Computed values

Formula	Symmetry	Case	Theory	Remark	Result	measured
cubic molybdenum	Im-3m, #229	-	PBE	-	bulk modulus 259 GPa	bulk modulus = 261.2 GPa
orthorhombic Ta<sub>2</sub>AlC<sub>3</sub>	Cmcm, #63	-	PBEsol	-	ρ 11.13 g/cm³; average nearest-neighbor distance ⟨d<sub>NN</sub>⟩ 2.162 angstrom; lattice parameter a 4.388 angstrom; b-axis lattice constant 13.19 angstrom; lattice parameter c 4.380 angstrom; mean Al-site bond distance (CN = 6) 2.183 angstrom	-
orthorhombic Al<sub>6</sub>Cu<sub>5</sub>Ag	Pmmm, #47	-	MACE-MPA-0 (machine-learned potential)	without LO-TO splitting	maximum zone-center phonon frequency (no LO-TO splitting) 283 cm-1	-
trigonal Pt<sub>3</sub>SeS<sub>5</sub>	P3m1, #156	(0001) in-plane biaxial strain of +3%, no out-of-plane cell relaxation	rev-vdW-DF2	-	total energy per atom referenced to zero strain 25.22 meV per atom; ⟨σ<sub>∥</sub>⟩ (tension positive) 6.940 GPa	-
orthorhombic PtIrMoW	Pmm2, #25	under uniaxial strain of +1% in the [001] direction	revPBE	-	DOS near E<sub>F</sub> (about ±0.2 eV) 0.510 states/eV per atom; Fermi-surface average of v<sub>F</sub> 5.311 10⁵ m/s	-
monoclinic Al<sub>8</sub>C<sub>3</sub>Ge<sub>3</sub>	C2/m, #12	-	r2SCAN	doubtful: it includes the strain energy of another functional's geometry	formation energy 0.11 eV/atom	-
monoclinic SnAg<sub>3</sub>P<sub>7</sub>	P2<sub>1</sub>/m, #11	biaxially strained by +3% in the (001) plane	GLLB-SC	-	harmonic average of the effective mass of holes over crystal directions 0.890 m_e	-
trigonal ordered Al<sub>0.25</sub>Ga<sub>0.75</sub>N	P3m1, #156	under uniaxial strain of -0.75% in the [11-20] direction	r2SCAN	-	calculated bandgap 2.78 eV	Al0.25Ga0.75N (alloy, P63mc): band gap = 3.95 eV (film, 106 nm, 300 K, spectroscopic ellipsometry)
monoclinic VTa<sub>3</sub>S<sub>10</sub>	Pm, #6	-	PBE	-	effective mass of electrons 1.63 m_e	-
AlAs	Pa-3	-	PET-OMat-S+D3(BJ) (machine-learned potential)	-	volume per atom 20.8 Å3/atom	AlAs (F-43m): volume = 22.67 Å³/atom (diffraction)
ZrO2	P42/nmc	+3% uniaxial strain along [001], other dimensions held	PBEsol	without LO-TO splitting	maximum zone-center phonon frequency (no LO-TO splitting) 634 cm-1	unstrained ZrO2 (tetragonal, P42/nmc): highest zone-centre phonon = 648 cm⁻¹ (powder, Raman spectroscopy)
trigonal Ga<sub>6</sub>P<sub>5</sub>As	P3m1, #156	-	PBEsol	-	harmonic average of the effective mass of holes over crystal directions 0.211 m_e	-
tetragonal ordered SrHf<sub>0.5</sub>Zr<sub>0.5</sub>O<sub>3</sub>	P4mm, #99	-	SevenNet-0 (machine-learned potential)	-	volume per atom 14.6 Å3/atom	-
Fe5W3	Im-3m	on the lattice of Mo5W3	AM05	-	DOS near E<sub>F</sub> (about ±0.2 eV) 1.003 states/eV per atom; DOS spin polarization near E<sub>F</sub> 30.76 %; highest spin moment of any atom 2.834 μ_B	-
rhombohedral ZnMgNBr	R3m, #160	-	GW (G0W0 from PBE)	-	calculated bandgap 2.24 eV	-
orthorhombic Al<sub>2</sub>InSc<sub>3</sub>N<sub>6</sub>	Amm2, #38	-	mBJ	-	harmonic average of the effective mass of holes over crystal directions 0.532 m_e	-